Computed values

AlV2 (#63) by optB86b-vdW (remark: doubtful: it includes the strain energy of another functional's geometry) => formation enthalpy -0.15 eV atom⁻¹
Hg4CdS2Se3 (#44) by HSE12s+SOC => calculated smallest valence-to-conduction band gap at the same k-point 0.330 eV
antifluorite Mg2Ge (#225) by OFR2 => average volume per atom 21.0 Å³ per atom
MnAl2S2Se2 (P1) by TPSS (remark: doubtful: it includes the strain energy of another functional's geometry) => formation enthalpy -0.88 eV atom⁻¹
CuAcOTe (#129), (001) plane strained biaxially by +2%, remaining dimensions unchanged by MACE-MPA-0 (machine-learned potential) => strain energy 9.047 meV per atom, mean biaxial stress (tension positive) 3.188 GPa
NbNi3 (Pmmn), -1% uniaxial strain along [010] by r2SCAN meta-GGA => lowest ω_opt(Γ) (< 0 if imaginary) 140.9 cm-1
AlIn2P2Sb (#156) by DFT (PBEsol) => formation enthalpy -0.15 eV atom⁻¹
Ni4LaSc (#216) by PET-OMat-S (machine-learned potential) => longitudinal wave speed c_L in a polycrystal 4.659 km s⁻¹, polycrystalline shear wave velocity 2.230 km s⁻¹, θ_D from the mean sound velocity 301.7 K
Cu3Pt2 (#166), under biaxial strain of +1.2% in the (0001) plane by r2SCAN meta-GGA => average volume per atom 13.4 Å³ per atom
SbSeCl (#36) by r2SCAN+D3(BJ) => a-axis lattice constant 3.982 angstrom, b-axis length 6.894 angstrom, lattice parameter c 12.28 angstrom, density 4.656 g/cm3, mean nearest-neighbour distance 2.805 angstrom, Cl–neighbour distance averaged over the 3 closest atoms 2.883 angstrom
LaHBrI (#160) by r2SCAN+D3(BJ) => calculated energy band gap 3.66 eV
VSrF6 (#166) by PBEsol+U => calculated energy band gap 1.87 eV
YNa2RbCl6 (#146) by r2SCAN meta-GGA => single-crystal elastic constant C13 12.09 GPa, single-crystal elastic constant C33 26.58 GPa, single-crystal elastic constant C44 8.39 GPa, Poisson's ratio (Hill) 0.321, longitudinal wave speed c_L in a polycrystal 3.331 km s⁻¹, polycrystalline shear wave velocity 1.711 km s⁻¹
CaAsH (#11), in the unit cell of SrAsH by PET-OMat-S (machine-learned potential) => lowest ω_opt(Γ) (< 0 if imaginary) 65.75 cm-1
2H-CuAlO2 (P63/mmc), -1.2% biaxial strain in the (11-20) plane by r2SCAN meta-GGA => total (electronic + ionic) dielectric constant 8.9; vs lab value: unstrained CuAlO2 (R-3m): static permittivity = 9.3 (single crystal, in the basal plane, infrared reflectance and fringe fit)
BeMgGe2As2P2 (#5) by optPBE-vdW => formation enthalpy -0.25 eV atom⁻¹
PdTl2F3Br (#38) by HSE06 hybrid DFT => highest zone-center phonon frequency of the computed cell 498.9 cm-1
Mn3CrHf2 (#166), +0.75% strain applied along the [1-100] axis by r2SCAN+rVV10 (remark: doubtful) => total magnetic moment per atom 0.59 μ_B/atom
WTa5 (#164) by EAM (force field) => lowest ω_opt(Γ) (< 0 if imaginary) 96.17 cm-1
Mg3HgSeTe3 (#156) by HSE06 hybrid DFT => calculated energy band gap 1.40 eV
HfAuCoZn (F-43m) by HSE06 hybrid DFT (remark: not the ground state) => calculated energy band gap 0.00 eV
PdTa (#129) by DFT (PBEsol) => single-crystal elastic constant C13 178.0 GPa, single-crystal elastic constant C33 313.3 GPa, single-crystal elastic constant C44 122.4 GPa, Poisson's ratio (Hill) 0.360
ordered Mg0.25Cd0.75S (#160), under biaxial strain of -4.5% in the (10-10) plane by HSE06 hybrid DFT => calculated smallest valence-to-conduction band gap at the same k-point 2.354 eV, strain energy 26.88 meV per atom, mean biaxial stress (tension positive) -3.822 GPa
Ta2WCN2 (Pm) by DFT (PBEsol) => B_0 331 GPa